Computed values

Within DFT (r2SCAN), TiMo6 (R-3m) is found to have a shear modulus of 108 GPa, a Young's modulus of 282 GPa, a Poisson ratio of 0.31, a density of 9.48 g/cm³, a hydrostatic bulk modulus of 248 GPa and a universal anisotropy index of 0.35. Within DFT (r2SCAN), orthorhombic TiNi2Pd3 (Cmmm, no. 65) is found to have a quadrupole coupling size (Ni) of 4.36 MHz and a highest NQR line (Ni) of 2.30 MHz. hexagonal Hf3Pt2CuZn3 (P-62m, no. 189) was studied in DFT (r2SCAN), where its permittivity at 633 nm (ε1) equals -1.2 and its permittivity at 633 nm (ε2) equals 27. orthorhombic CeIrH3 (Cmcm, no. 63) was studied in DFT (r2SCAN), where its mean interband ε2 from 800 to 2500 nm equals 11. hexagonal La3IrPt2Sn3 (P-62m, no. 189) was studied in DFT (r2SCAN), where its reflectance (450 nm) equals 48 %, its reflectance (550 nm) equals 46 %, its reflectance (633 nm) equals 53 % and its reflectance (650 nm) equals 54 %. rhombohedral TiVWCo9 (R3m, no. 160) was studied in DFT (r2SCAN), where its formation energy equals -0.02 eV per atom. tetragonal La2Pt4Ge3P (P-4m2, no. 115) was studied in DFT (r2SCAN), where its interband ε2 (0.5 eV) equals 66, its interband ε2 (0.75 eV) equals 34, its interband ε2 (1 eV) equals 22, its interband ε2 (1.25 eV) equals 17, its interband ε2 (1.5 eV) equals 15 and its interband ε2 (2 eV) equals 14. rhombohedral Sr4PaNp3N8 (R-3m, no. 166) was studied in DFT (r2SCAN), where its magnetic moment equals 0.62 μB per atom. orthorhombic MgRuPtSn (Pmmm, no. 47) was studied in DFT (r2SCAN), where its interband ε2 (3 eV) equals 16 and its interband ε2 (5 eV) equals 8.5. Within DFT (r2SCAN), orthorhombic Gd3NbO7 (Pnma, no. 62) is found to have an elastic constant (C44) of 67.0 GPa, an elastic constant (C55) of 70.6 GPa and an elastic constant (C66) of 105 GPa. tetragonal PrSF (P4/nmm, no. 129) was studied in DFT (r2SCAN), where its electron mass (in the ab plane) equals 0.31 m_e and its electron mass (along c) equals 0.93 m_e. Experimentally, K2U3O8(TeO3)2 (P-1) has a volume of 16.63 Å³/atom (diffraction). Within DFT (r2SCAN), triclinic K2U3O8(TeO3)2 (P-1, no. 2) is found to have a volume of 17.1 Å³ per atom. Within r2SCAN+U, MnP3O9 (Cc) is found to have a shear modulus of 30.1 GPa, a Young's modulus of 75.0 GPa, a Poisson ratio of 0.25, a density of 2.68 g/cm³, a hydrostatic bulk modulus of 47.9 GPa and a universal anisotropy index of 1.5. Within r2SCAN+rVV10, orthorhombic Sr2LaIr (Amm2, no. 38) (remark: metallic, and in good metals electrons carry most of the heat) is found to have a bulk over shear modulus of 2.28, a longitudinal sound speed of 2.98 km/s, a transverse sound speed of 1.57 km/s, a mean sound speed of 1.75 km/s, a Debye temperature of 156 K and a minimum lattice thermal conductivity of 0.30 W/(m K). Li2C2N8·2H2O (P-1) was studied in r2SCAN+rVV10, where its elastic constant (C11) equals 43.0 GPa, its elastic constant (C12) equals 11.9 GPa, its elastic constant (C13) equals 18.9 GPa, its elastic constant (C22) equals 112 GPa, its elastic constant (C23) equals 36.9 GPa and its elastic constant (C33) equals 89.6 GPa. monoclinic ZrCoP (P21/m, no. 11) was studied in DFT (r2SCAN), where its unscreened plasma energy of free electrons equals 1.87 eV, its least unscreened plasma energy over polarisations equals 1.44 eV, its lowest plasmon equals 20.45 eV, its sunlight absorbed by an opaque piece equals 47 %, its daylight through a 10 nm film equals 21 % and its width of hyperbolic range equals 0.00 eV.